When Cs2PdS2 (Immm) is calculated with HSE06, the cell length a is 3.707 Å, the b-axis length is 7.579 Å, the unit-cell parameter c is 10.46 Å, the mass per unit volume is 4.931 g/cc and the average nearest-neighbour interatomic distance is 2.851 Å.
When hexagonal Cu2 Ga3 La1 (P6/mmm, hexagonal) is calculated with HSE06, the bulk elastic modulus is 89 GPa.
When tetragonal Cu2 S4 Sn1 Zn1 (I4̄, tetragonal) ((001)-plane biaxial strain: +3.6%) is calculated with PET-OMAD-S (machine-learned potential) (remark: without LO-TO splitting), the highest phonon wavenumber at q = 0 (without LO–TO splitting) is 320 cm⁻¹. When unstrained Cu2 S4 Sn1 Zn1 (I-4) is measured, the highest zone-centre phonon is 352 cm⁻¹ (single crystal, polarised Raman scattering).
We ran HISS on tetragonal Si1 Ta2 (I4/mcm, tetragonal) (uniaxial strain ε = -1.2% along [100]) and found that its lowest ω_opt(Γ) (< 0 if imaginary) is 102.1 cm⁻¹.
When GdY5Ag4Al2 (I4/mmm) is calculated with HSE06, the calculated electronic band gap is 0.00 eV.
We ran LDA on NiCu (Pm-3m) and found that its electronic DOS in a window of about ±0.2 eV centered on the Fermi energy is 1.796 states/eV per atom, its average Fermi velocity is 1.796 10⁵ m/s and its maximum spin magnetic moment on a single atom is 0.066 μB.
We ran MS-B86bl on monoclinic Sb1 Se1 Te1 (C2/m, monoclinic) and found that its ΔE_f is -0.10 eV per atom.
When trigonal As2 Se1 Th2 (P3̄m1, trigonal) is calculated with r²SCAN, the volume per atom is 27.7 Å³/atom.
We ran HISS on K2Li2SeTe (P4mm) (+2.4% uniaxial strain along [110]) and found that its calculated electronic band gap is 3.59 eV.
When Sn4GeTe5 (I4) is calculated with PBEsol (remark: without LO-TO splitting), the highest phonon wavenumber at q = 0 (without LO–TO splitting) is 116 cm⁻¹.
When cubic Ba1 F6 Sn1 (Fm3̄m, cubic) is calculated with AM05, the calculated electronic band gap is 5.98 eV.
When cubic Ir7 Ni1 (Fm3̄m, cubic) is calculated with r²SCAN, the cell length a is 7.633 Å, the mass per unit volume is 20.97 g/cc and the average nearest-neighbour interatomic distance is 2.699 Å.
When monoclinic Lu1 Nb1 Se4 (P2/c, monoclinic) is calculated with HSE06, the highest zone-center phonon frequency of the computed cell is 289.8 cm⁻¹.
We ran MS-PBEl on monoclinic Ba2 O9 V3 (P2₁, monoclinic) and found that its maximum spin magnetic moment on a single atom is 0.989 μB.
When CaMgTe2 (P-4m2) is calculated with r²SCAN, the mass per unit volume is 3.416 g/cc, the average nearest-neighbour interatomic distance is 2.881 Å, the mean separation ⟨d⟩ between magnesium and its 4 closest neighbors is 2.824 Å and the mean separation ⟨d⟩ between calcium and its 4 closest neighbors is 3.052 Å.
We ran HSE12s on tetragonal ordered Zr₀.₅Ti₀.₅NiGe₂ (P4mm, tetragonal) (at a pressure of 10 GPa) and found that its calculated electronic band gap is 0.00 eV.
When V2NiSi2 (Immm) is calculated with PBEsol, the bulk elastic modulus is 204 GPa.
When cubic Co1 Cr1 Mn1 Si1 (F4̄3m, cubic) is calculated with r²SCAN (remark: doubtful: the run may have ended in a false, metastable or unconverged electronic or spin state), the electronic DOS in a window of about ±0.2 eV centered on the Fermi energy is 0.323 states/eV per atom, the average Fermi velocity is 4.500 10⁵ m/s, the spin polarization P close to the Fermi level is 94.35 %, the modulus of rigidity (Hill average) is 38.58 GPa, the isotropic Young's modulus in the Voigt–Reuss–Hill (VRH) scheme is 108.3 GPa and the elastic modulus C11 is 198.5 GPa.
When cubic Pt₃Al ((001)-plane biaxial strain: -1.2%) is calculated with PBEsol, the electronic DOS in a window of about ±0.2 eV centered on the Fermi energy is 0.644 states/eV per atom, the average Fermi velocity is 3.913 10⁵ m/s, the strain energy is 4.910 meV/atom and the average in-plane stress (σ_xx + σ_yy)/2 (tensile > 0) is -4.681 GPa.
We ran LDA on Ba2CaO3 (C2/c) (+2.4% shear strain between [001] and [010]) and found that its calculated electronic band gap is 3.03 eV.
We ran HSE06 on Tl2HfBr2I4 (C2/m) and found that its calculated electronic band gap is 3.01 eV.
We ran r²SCAN+D3(BJ) on Ba2AsPS6 (R3) (remark: without LO-TO splitting) and found that its highest phonon wavenumber at q = 0 (without LO–TO splitting) is 618 cm⁻¹.
When tetragonal Cd1 Ge1 K2 O4 (I4̄, tetragonal) is calculated with BLYP+U (remark: doubtful: it relaxed to a cell whose proportions differ from the given one's by over 8%), the volume per atom is 18.5 Å³/atom.
We ran r²SCAN on C54 TiSi2 (Fddd) (+1.6% biaxial strain in the (100) plane, other dimensions held) and found that its electronic DOS in a window of about ±0.2 eV centered on the Fermi energy is 0.359 states/eV per atom, its direction-averaged Drude plasma frequency is 5.227 eV, its direction-averaged ρλ is 12.23 10⁻¹⁶ Ω m², its strain energy is 8.746 meV/atom and its average in-plane stress (σ_xx + σ_yy)/2 (tensile > 0) is 5.931 GPa. When unstrained TiSi2 (Fddd) is measured, the plasma energy is 4.2 eV (optical).
We ran AM05 on Al2B2As3P (Pm) and found that its enthalpy of mixing ΔH_mix from the Pmn21 end members AlBP₂ and AlBAs₂ is 26.87 meV/atom.
When trigonal Hf3 S5 Te1 (P31m, trigonal) is calculated with r²SCAN+rVV10, the effective mass of electrons is 0.59 m_e.
When AgNi4Sn (F-43m) (on the lattice of AgCu4Sn) is calculated with HSE06, the electronic DOS in a window of about ±0.2 eV centered on the Fermi energy is 0.674 states/eV per atom.
We ran HSE12s+SOC on tetragonal Al2 Pt1 Ru3 Ti2 (P4/mmm, tetragonal) and found that its electronic DOS in a window of about ±0.2 eV centered on the Fermi energy is 0.152 states/eV per atom.
When hexagonal GaTe (P6₃/mmc, hexagonal) (uniaxial strain ε = -1.2% along [11̄00]) is calculated with rVV10, the calculated electronic band gap is 0.00 eV. Measurements on GaTe (P63/mmc) find a smallest direct gap of 1.45 eV (film, optical transmission).
When Hf2Ta3Rh (R-3m) is calculated with HSE06, the calculated electronic band gap is 0.00 eV.
We ran HSE06 on hexagonal ordered LuCl₁.₅I₁.₅ (P6̄, hexagonal) (remark: doubtful) and found that its hole conductivity effective mass (directional harmonic mean) is 0.445 m_e.
We ran MACE-MPA-0 (machine-learned potential) on hexagonal ordered Si₀.₅Sn₀.₅ (P6₃mc, hexagonal) ((0001)-plane biaxial strain: -1.5%) (remark: without LO-TO splitting) and found that its highest phonon wavenumber at q = 0 (without LO–TO splitting) is 313 cm⁻¹.